Simulation summary

LaY₂ScTe₄ [P2/m] | HSE06 | calculated band gap: 0.00 eV
LaAsSe [P21/m] | HSE06 | calculated band gap: 0.00 eV
NiSnPoO [P4/nmm] | HSE06 | calculated band gap: 0.00 eV
SrPtGeO₅ [C2/c] | HSE06 | calculated band gap: 1.78 eV
Nb14WAu [Cmmm] | r²SCAN | calculated band gap: 0.00 eV
Ca₂(CN₂)I₂ [C2/m] | HSE06 | calculated band gap: 4.94 eV
Sc₂TiPd₉ [P4/mmm] | r²SCAN | calculated band gap: 0.00 eV
Yb₃B₅O₁₂ [Pmna] | r²SCAN | calculated band gap: 0.71 eV
Rb₃MnH₅ [I4/mcm] | HSE06 | calculated band gap: 3.84 eV
MnSnI₄ [C2/m] | HSE06 | calculated band gap: 2.64 eV
CsRbIn₂Br₈ [I4̄] | r²SCAN+rVV10 | calculated band gap: 3.39 eV
cubic CuTi₂S₄ | HSE06 | calculated band gap: 0.00 eV [experiment: band gap = 0 eV (spinel, metallic, no gap)]
RaCm₂F₈ [C2/m] | HSE06 | calculated band gap: 6.98 eV
Ca₆Pd₂O [P2₁/c] | r²SCAN | calculated band gap: 0.00 eV
CaNiPdGa₂ [I4̄m2] | r²SCAN | calculated band gap: 0.00 eV
Ga₂PuBr₅ [Fmmm] | HSE06 | calculated band gap: 0.00 eV
YOF [Pnma] | GW (G₀W₀@r²SCAN) | calculated band gap: 8.04 eV [experiment: YOF (R-3m): band gap = 7.2 eV (powder)]
KLiBaZnF6 [F-43m] | HSE06 | calculated band gap: 8.29 eV
AgCoIrO6 [P-31c] | HSE06 | calculated band gap: 0.00 eV
Na₂TlLaCl₆ [R3] | HSE06 | calculated band gap: 5.45 eV
Nb₃Se₂S₄ [P3m1] | HSE06 | calculated band gap: 0.00 eV
Tl₃Y₂ScS₆ [C2/m] | HSE06 | calculated band gap: 1.79 eV
Li2MgHfSe4 [P2/m] | r²SCAN | calculated band gap: 1.11 eV
PrSBr [P2₁/c] | HSE06 (remark: 4f levels left out) | calculated band gap: 3.50 eV